DFT results

| Compound | Symmetry | Functional | Shear elastic modulus [GPa] | Young's modulus [GPa] | Poisson coefficient | ρ_calc [g/cc] | Bulk modulus [GPa] | Universal elastic anisotropy (AU) | observed |
|---|---|---|---|---|---|---|---|---|---|
| PdP₂O₆ | Pmna, #53 | r²SCAN | 19.6 | 49.7 | 0.27 | 3.59 | 27.8 | 3.7 | - |
| La₂ScIn₂ | C2/m, #12 | r²SCAN | 24.3 | 62.7 | 0.29 | 5.86 | 48.4 | 1.0 | - |
| ScGe2 | Cmcm | r²SCAN | 60.0 | 146 | 0.22 | 5.72 | 83.2 | 0.52 | - |
| ScRhIn₅ | P4/mmm, #123 | r²SCAN | 35.3 | 92.9 | 0.31 | 7.86 | 83.1 | 0.16 | - |
| BaRhIrSn₂ | P4/nmm, #129 | r²SCAN | 25.1 | 69.5 | 0.38 | 9.54 | 99.1 | 0.54 | - |
| Ca₂Ni₁₂P₇ | P6̄, #174 | r²SCAN | 66.9 | 177 | 0.32 | 6.48 | 168 | 0.11 | - |
| YRu2Sb2 | I4/mmm | r²SCAN | 44.5 | 120 | 0.34 | 8.47 | 128 | 0.52 | - |
| ZrTi4Zn | P4/mmm | r²SCAN | 41.6 | 111 | 0.33 | 5.44 | 110 | 2.3 | - |
| Sc₄Sn₂C | I4/mmm, #139 | r²SCAN | 51.9 | 129 | 0.24 | 4.81 | 84.4 | 0.93 | - |
| LaVSn | P4/nmm, #129 | r²SCAN | 31.2 | 79.8 | 0.28 | 6.24 | 60.2 | 0.55 | - |
| La₂MgC | P6₃/mmc, #194 | r²SCAN | 12.1 | 32.6 | 0.35 | 4.69 | 35.7 | 1.8 | - |
| cubic Cs₃Sb | Fm3̄m, #225 | r2SCAN+rVV10 | 5.7 | 15.1 | 0.31 | 4.61 | 13.4 | 8.5 | density 4.4 g/cm³ (cubic) |
| K₃CoO₂ | Pnma, #62 | r²SCAN | 10.3 | 27.7 | 0.34 | 2.70 | 29.1 | 0.18 | - |
| SnSb₂Te₃ | P3̄m1, #164 | r2SCAN+rVV10 | 8.5 | 23.6 | 0.39 | 6.47 | 33.0 | 2.1 | - |
| LaN | Pmmn, #59 | r²SCAN | 43.7 | 117 | 0.34 | 6.79 | 120 | 3.4 | LaN (cubic, Fm-3m): density 6.73 g/cm³ (298 K); LaN (rocksalt (B1), Fm-3m): bulk modulus 135 GPa (powder, 300 K, high-pressure XRD) |
| YPSe₂S₂ | P1̄, #2 | r2SCAN+rVV10 | 12.3 | 31.0 | 0.26 | 3.71 | 18.0 | 3.0 | - |